Computed values

Calculations on Cd2SeTe in No. 156 with r2SCAN (remark: doubtful: it includes the strain energy of another functional's geometry) yield a heat of formation of -0.64 eV atom⁻¹. With optB86b-vdW, we obtain for LuGe2 in No. 65 (biaxially strained by -2% in the (100) plane) a near-Fermi-level density of states (DOS, window half-width ≈ 0.2 eV) of 0.355 states/eV per atom. With r2SCAN, we obtain for Sr2Pd2In in No. 15 an average volume per atom of 25.8 Å^3/atom. As measured, it has a volume of 25.54 Å³/atom (diffraction). With WC, we obtain for GeC2O6 in C222 a heat of formation of -0.90 eV atom⁻¹. With vdW-DF2, we obtain for Sc2TeSe in No. 156 (biaxially strained by -0.8% in the (0001) plane) (remark: doubtful: the average over energy may be far from the value at the Fermi level itself, and can even change the other way) a near-Fermi-level density of states (DOS, window half-width ≈ 0.4 eV) of 0.605 states/eV per atom. With PW91, we obtain for a two-dimensional (2D) nanosheet of GeSb2SeTe3 (under an in-plane biaxial strain of +2.4%) (remark: doubtful) a conduction band minimum below the vacuum level of 5.15 eV. With SevenNet-0 (machine-learned potential), we obtain for Cu3In2GaSe6 in P-4m2 (+0.5% biaxial strain in the (001) plane) an average volume per atom of 24.5 Å^3/atom. Calculations on β-BiPd with PBE yield an average volume per atom of 22.0 Å^3/atom. Experimentally, it has a volume of 20.90 Å³/atom (diffraction).